Task: estimate the DFT (PBEsol) result for Ag substituting for Ni in Ni3Si [Pm-3m] (1 in 24).
Answer: a 3.486 Å, ⟨d⟩ from the doped site to its 12 NNs 2.534 Å and volumetric strain based on volume per atom 2.113 %

Task: estimate the r2SCAN+rVV10 result for tetragonal PbCdPF [P4/nmm].
Answer: a 4.181 Å and lattice parameter c 9.088 Å

Q: What does DFT (PBE) give for a substitutional Zn impurity at the Au site in rhombohedral AuAg [R-3m] (dopant: Zn, 6.25%)?
A: The a is 2.934 Å, the lattice parameter c is 14.39 Å, the ⟨d⟩ from the doped site to its 12 NNs is 2.900 Å and the volumetric strain based on volume per atom is -0.366 %.

Q: What does DFT (PBEsol) give for monoclinic BaSrF2I2 [P2_1/m]?
A: The a is 7.630 Å, the length of lattice vector b is 4.559 Å and the lattice parameter c is 11.97 Å.

Task: estimate the DFT (PBEsol) result for MgZnO2 [P4/mmm].
Answer: a 3.004 Å and lattice parameter c 4.238 Å

Q: What does DFT (PBEsol) give for Zn substituting for Ga in wurtzite GaP [P63mc] (25% Zn)?
A: The a is 3.791 Å, the lattice parameter c is 6.379 Å, the ⟨d⟩ from the doped site to its 4 NNs is 2.349 Å and the volumetric strain based on volume per atom is -1.056 %.

Q: What does DFT (PBEsol) give for a substitutional Bi impurity at the Sn site (site 3 of 4) in trigonal ordered Sn0.5Ge0.5 [P3m1] (dopant: Bi, 6.25%)?
A: The a is 4.341 Å, the lattice parameter c is 14.23 Å, the ⟨d⟩ from the doped site to its 4 NNs is 2.823 Å and the volumetric strain based on volume per atom is 1.209 %.

Q: What does r2SCAN meta-GGA give for rhombohedral Li2ZrTeO6 [R3]?
A: The a is 5.163 Å and the lattice parameter c is 13.89 Å.
In experiments on it, a = 5.173, c = 13.851 Å (diffraction).

Q: What does DFT (PBE) give for orthorhombic Al5PAs3Sb [Imm2]?
A: The a is 4.092 Å, the length of lattice vector b is 4.093 Å, the lattice parameter c is 28.88 Å, the theoretical density is 3.518 g/cc, the avg. NN distance r_NN is 2.486 Å and the min. internuclear distance is 2.430 Å.

Task: estimate the DFT (PBEsol) result for Ag2Ti3TeP6O24 [R3].
Answer: a 8.611 Å and lattice parameter c 22.18 Å

Q: What does DFT (PBE) give for orthorhombic HfTiN [Pmn2_1]?
A: The a is 3.152 Å, the length of lattice vector b is 5.204 Å and the lattice parameter c is 5.124 Å.

Task: estimate the DFT (PBE) result for Ta2W2Mo [I4mm].
Answer: a 3.219 Å, lattice parameter c 16.16 Å, theoretical density 16.37 g/cc, avg. NN distance r_NN 2.768 Å and min. internuclear distance 2.735 Å